DFT results

## orthorhombic In2Ga2AlP5 [Imm2]
MACE-MPA-0+D3(BJ) (machine-learned potential) results
volume: 22 Å³/atom

## rhombohedral Cs2K2BeAs2 [R-3m]
LDA+SOC results
volume: 35 Å³/atom

## trigonal ordered Mg0.5Zn0.5O [P3m1], (0001) biaxial strain, ε = -2%
r2SCAN results
volume: 12 Å³/atom

## hexagonal ZrTaAlC [P-6m2]
PBEsol results
volume: 15 Å³/atom

## cubic ZrMnCoGe [F-43m]
SevenNet-0 (machine-learned potential) results
volume: 14 Å³/atom

## trigonal SrMgCu2Si2 [P-3m1]
r2SCAN+SOC results
volume: 18 Å³/atom

## orthorhombic Al2NP [Pmn2_1]
r2SCAN results
volume: 15 Å³/atom

## trigonal BaCaAu2Ag2 [P-3m1], at 8 GPa
PBEsol results
volume: 22 Å³/atom

## Ti2InS [R3m]
HSE06 results
volume: 17 Å³/atom

## wurtzite CdS [P6_3mc]
r2SCAN results
volume: 25 Å³/atom
experiment: volume = 25.12 Å³/atom (diffraction)

## cubic perovskite SrSiO3, at 5 GPa
PET-OMat-S (machine-learned potential) results
volume: 10 Å³/atom
experiment: SrSiO3 (C2/c) at ambient pressure: volume = 14.92 Å³/atom (293 K, diffraction)

## tetragonal ordered LiCl0.5I0.5 [I-42d], (001) biaxial strain, ε = +3%
PET-OMat-S+D3(BJ) (machine-learned potential) results
volume: 25 Å³/atom